We ran DFT (r2SCAN) on BaN2Si (Cmce) and found that its r2SCAN band gap without spin-orbit coupling is 3.42 eV. When BaN2Si (Cmce) is measured, the optical gap is 4.1 eV (roughly, at an unstated temperature).